Q: What does PET-OMAD-S (machine-learned potential) give for Mg3Zn3SSe5 (space group Cm) (+2.25% biaxial strain in the (001) plane, other dimensions held)?
A: The energy difference ΔE with respect to the unstrained lattice is 8.948 meV/atom and the mean in-plane stress σ∥ (positive = tensile) is 2.566 GPa.

Task: estimate the r²SCAN result for orthorhombic Cd2Ge2S3Te (space group Pmmm, No. 47).
Answer: DOS within ~0.2 eV of EF 0.099 states/eV per atom

Task: estimate the GGA-PBE result for rhombohedral Zn4MgO5 (space group R-3m, No. 166) (+3.38% shear deformation between [0001] and [11-20]).
Answer: average electron effective mass 0.20 m_e

Task: estimate the GGA-PBEsol result for GeSiO4 (space group Cmmm) (remark: without LO-TO splitting).
Answer: maximum zone-center phonon frequency (no LO-TO splitting) 871 1/cm

In the lab, HfO2 (P21/c) shows a highest zone-centre phonon of 773 cm⁻¹ (Raman scattering).
Q: What does GGA-PBE give for tetragonal HfO2 (remark: without LO-TO splitting)?
A: The maximum zone-center phonon frequency (no LO-TO splitting) is 665 1/cm.

Q: What does GGA-PBE give for trigonal GaB2N2P (space group P3m1, No. 156) (at the lattice parameters of AlB2N2P)?
A: The directionally averaged hole effective mass (harmonic mean) is 0.383 m_e, the Voigt–Reuss–Hill shear modulus is 134.4 GPa, the Hill-averaged Young's modulus is 336.9 GPa, the elastic stiffness constant C11 is 379.3 GPa and the elastic stiffness constant C12 is 165.2 GPa.

Task: estimate the PBE+D3(BJ) result for cubic ZnTe (space group F-43m, No. 216) ((001)-plane biaxial strain: +1.6%).
Answer: lowest zone-centre optic mode frequency (negative when imaginary) 190.7 1/cm

Task: estimate the SevenNet-l3i5 (machine-learned potential) result for RuMnO4 (space group Pmmm).
Answer: lowest zone-centre optic mode frequency (negative when imaginary) 75.48 1/cm